tetragonal Ca₂TaSnO₆ in P4/mmm, external pressure of 5 GPa
functional: DFT (PBE)
near-Fermi-level density of states (DOS, window half-width ≈ 0.2 eV): 0.393 states/eV per atom

trigonal ordered MoS₁.₅Se₀.₅ in P3̄m1, +3% equibiaxial strain in (0001)
functional: HSE06@PBE
computed band-gap energy: 0.9 eV
expt.: MoS1.5Se0.5 (alloy, P63/mmc): optical gap = 1.79 eV (1 layer, photoluminescence)

δ-H₃AlO₃, +1% equibiaxial strain in (001)
functional: DFT-LDA
remark: doubtful
harmonic average of the effective mass of holes over crystal directions: 4.867 m_e

ScInGe in F-43m, on the lattice of ScAuGe
functional: DFT (PBE)
avg. NN distance r_NN: 2.721 Å
average distance from the In site to its 8 nearest neighbors: 2.721 Å

trigonal SnPtS₄ in P3̄m1
functional: hybrid DFT (HSE06)
computed band-gap energy: 1.3 eV

hexagonal Zr₂Fe₃Ge in P6₃/mmc, -2.4% equibiaxial strain in (0001)
functional: DFT-LDA
volume: 13 Å³/atom

orthorhombic ordered Nb₀.₅Ta₀.₅Si in Pmm2, -3% [001] uniaxial strain, lateral dimensions fixed
functional: DFT (PBE)
computed band-gap energy: 0.0 eV

LaYAl2O6 in R32
functional: LAK
remark: doubtful
harmonic average of the effective mass of holes over crystal directions: 1.722 m_e

body-centered cubic Mg
functional: PBE+D3
volume: 23 Å³/atom
expt.: Mg (P63/mmc): volume = 23.24 Å³/atom (diffraction)

WAl in P4/mmm
functional: EAM (force field)
remark: doubtful: it relaxed to a cell whose proportions differ from the given one's by over 8%
volume: 17 Å³/atom

orthorhombic SbNbO₄ in Cmmm, external pressure of 4 GPa
functional: PET-OMat-S (machine-learned potential)
volume: 14 Å³/atom
expt.: SbNbO4 (Pna21) at ambient pressure: volume = 13.47 Å³/atom (diffraction)

orthorhombic InS in Pnnm
functional: DFT (PBE)
computed band-gap energy: 0.9 eV
expt.: band gap = 1.9 eV (orthorhombic)

SnSi4CGe4 in R3m
functional: PET-OMat-S (machine-learned potential)
lowest zone-center optical phonon frequency (negative if imaginary): 40.41 1/cm

trigonal YScInN₃ in P3m1
functional: r²SCAN+rVV10
lowest zone-center optical phonon frequency (negative if imaginary): 108.9 1/cm

orthorhombic Sm₂Fe₃Ge₅ in Ibam
functional: DFT (PBE)
E_f: -0.5 eV per atom

rhombohedral InGa₂AlSe₆ in R3
functional: PW91
remark: doubtful: the k-mesh, or the interpolation on it, may be too coarse
near-Fermi-level density of states (DOS, window half-width ≈ 0.2 eV): 0.013 states/eV per atom